MgPb3SnSe5 (space group R3m, rhombohedral); PBEsol; formation energy -0.64 eV per atom
InCu3 (space group P-6m2, hexagonal); MACE-MPA-0 (machine-learned potential); formation energy 0.24 eV per atom
MgCu2SiTe4 (space group I-42m, tetragonal); PET-OMat-S (machine-learned potential); formation energy -0.28 eV per atom
Mg4ZnSe5 (space group R3m, rhombohedral); vdW-DF2; formation energy -1.30 eV per atom
ScSb3Se3Te3 (space group Pm); LDA (remark: doubtful: it includes the strain energy of another functional's geometry); formation energy -0.47 eV per atom
Li3InAl2Se6 (space group I-4, tetragonal); SCAN (remark: doubtful: it includes the strain energy of another functional's geometry); formation energy -1.17 eV per atom
NiCu2Si (space group I-4m2, tetragonal); HSE06 (remark: doubtful: it includes the strain energy of another functional's geometry); formation energy -0.17 eV per atom
HfNb2S6 (space group P-31m, trigonal); HSE06+D3(BJ); formation energy -1.39 eV per atom
ZnPdP (space group F-43m, cubic); MACE-MPA-0 (machine-learned potential); formation energy -0.22 eV per atom
Sn3SiGe4 (space group Amm2, orthorhombic); PBEsol; formation energy 0.09 eV per atom
BaIrZnIn (space group R3m, rhombohedral); BLYP; formation energy -0.43 eV per atom
Rb5TlC2O6F2 (space group Pm, monoclinic); PBEsol; formation energy -1.88 eV per atom
AlB2-type YB2 (space group P6/mmm); PBEsol; formation energy -0.64 eV per atom
Na2SnZrSe3S (space group Pm, monoclinic); PBEsol; formation energy -1.11 eV per atom
Ti6Mn3TlIn2 (space group Cmmm); HSE06; formation energy 0.14 eV per atom
Mg3Zr (space group P4/mmm, tetragonal); LDA; formation energy 0.01 eV per atom
KYSe2 (space group R3m); TPSS (remark: doubtful: it includes the strain energy of another functional's geometry); formation energy -1.85 eV per atom
Pb2HfSnO6 (space group R3, rhombohedral); MACE-MPA-0 (machine-learned potential) (remark: doubtful: it relaxed to a cell whose proportions differ from the given one's by over 8%); formation energy -2.14 eV per atom
Y2HfN3 (space group P-3m1, trigonal); WC (remark: doubtful: it includes the strain energy of another functional's geometry); formation energy -2.17 eV per atom
Ti2CN (space group P3m1, trigonal); HSE06; formation energy -1.47 eV per atom
ZrMo4VN6 (space group R3, rhombohedral); PET-OMat-S (machine-learned potential); formation energy -0.63 eV per atom
La2RhCuC (space group P4/mmm, tetragonal); vdW-DF2; formation energy -0.48 eV per atom
Co3Al2Ge2 (space group Immm, orthorhombic); PET-OMat-S (machine-learned potential); formation energy -0.36 eV per atom
InAlO3 (space group Cmc21); SevenNet-0+D3(BJ) (machine-learned potential); formation energy -2.29 eV per atom
Rh3CuGa2 (space group P-3m1, trigonal); PET-OMat-S (machine-learned potential); formation energy -0.51 eV per atom
Pb3ZnSeTe3 (space group Amm2, orthorhombic); r2SCAN+SOC; formation energy -0.41 eV per atom
HgGa4As4Te (space group R3m, rhombohedral); r²SCAN; formation energy -0.35 eV per atom
cubic CsO4Cl; PBEsol; formation energy -0.77 eV per atom; vs measured: CsO4Cl (Pnma): formation enthalpy = -443.1 kJ/mol (298.15 K, evaluated thermochemical table)
Ti3Mo2 (space group I4/mmm, tetragonal); LDA; formation energy -0.08 eV per atom
TaMo3Ni2 (space group Fmm2); PBEsol; formation energy -0.04 eV per atom
In6AlAs6P (space group R3m, rhombohedral); PBEsol; formation energy -0.22 eV per atom
Rh2PdSn (space group I4/mmm, tetragonal); PET-MAD-S 1.6 (machine-learned potential); formation energy -0.31 eV per atom